Calculated properties

| crystal | space group | case | functional | remark | result | expt. |
|---|---|---|---|---|---|---|
| Pb2ZnWO6 | Fm-3m | - | BLYP | doubtful | harmonic mean of the directional hole effective masses 0.828 m0 | - |
| C₂₂H₂₄S₂ | P1̄, No. 2 | - | r2SCAN+rVV10 | doubtful | harmonic mean of the directional hole effective masses 3.173 m0 | - |
| Zn₄BeMgS₆ | Cm, No. 8 | +1% uniaxial strain along [100] | r²SCAN | - | harmonic mean of the directional hole effective masses 0.634 m0; strain energy Es 0.534 meV/atom; uniaxial stress (+ tensile, − compressive) 0.963 GPa | - |
| PbSrH₂O₂ClBr | P3m1, No. 156 | +1.6% uniaxial strain along [11-20] | MS1 | - | harmonic mean of the directional hole effective masses 1.826 m0; strain energy Es 0.561 meV/atom; uniaxial stress (+ tensile, − compressive) 0.663 GPa | - |
| Cs₃PSeS₂ | Cc, No. 9 | - | PBEsol+D3 | doubtful | harmonic mean of the directional hole effective masses 2.302 m0 | - |
| Ge₂H₆O₂Se | Cmcm, No. 63 | - | r2SCAN+D3(BJ) | doubtful | harmonic mean of the directional hole effective masses 1.242 m0 | - |
| Ga₂Se₃S₂ | Cm, No. 8 | - | mBEEF | - | harmonic mean of the directional hole effective masses 0.404 m0 | - |
| BaSnHf2O6 | Pmm2 | - | PBEsol | doubtful | harmonic mean of the directional hole effective masses 2.302 m0 | - |
| YLa₃Cd₂O₈ | Amm2, No. 38 | - | LDA | doubtful | harmonic mean of the directional hole effective masses 0.771 m0 | - |
| orthorhombic germanium monosulfide | Pnma, No. 62 | +1.8% shear strain between [100] and [010] | LDA | - | harmonic mean of the directional hole effective masses 1.147 m0 | unstrained GeS (orthorhombic layered, Pnma): hole mass = 1.59 m_e (along b, 77 K, ARPES) |
| RbMg4PAs2 | P4/mmm | - | OFR2 | - | harmonic mean of the directional hole effective masses 0.742 m0 | - |
| Zn₂Pb₄Se₃Te₃ | C2/m, No. 12 | - | LDA | doubtful | harmonic mean of the directional hole effective masses 0.227 m0 | - |